DFT results

r²SCAN+rVV10 predicts that rhombohedral H6K2S6Sn (space group R-3, rhombohedral) has a calculated least direct gap of 2.52 eV and a calculated band gap with spin-orbit coupling of 2.47 eV. r2SCAN meta-GGA gives orthorhombic tritantalum pentanitride a calculated least direct gap of 1.84 eV and a calculated band gap with spin-orbit coupling of 1.61 eV. r²SCAN+rVV10 predicts that Bi4GeTe7 (space group P-3m1) has a calculated least direct gap of 0.79 eV and a calculated band gap with spin-orbit coupling of 0.00 eV. Experiment gives it a band gap of 0.22 eV (0 K) and a band gap of 0.21 eV (electrical resistivity). r²SCAN+rVV10 predicts that triclinic Cl8Ge2MgPb (space group P-1, triclinic) has a calculated least direct gap of 3.82 eV and a calculated band gap with spin-orbit coupling of 3.15 eV. r²SCAN+rVV10 predicts that trigonal Hf2Se3Te (space group P-3m1, trigonal) has a calculated least direct gap of 0.34 eV and a calculated band gap with spin-orbit coupling of 0.00 eV. r²SCAN+rVV10 predicts that monoclinic F6SnZr (space group P2/c, monoclinic) has a calculated least direct gap of 4.25 eV and a calculated band gap with spin-orbit coupling of 4.21 eV. r²SCAN+U predicts that wolframite-type nickel(II) molybdate has a calculated least direct gap of 2.55 eV. Experiment gives NiMoO4 (P2/c) a band gap of 1.7 eV (polycrystal, 295 K, optical reflectance edge). r2SCAN meta-GGA predicts that monoclinic LuO4Y (space group Cm, monoclinic) has a calculated least direct gap of 4.37 eV.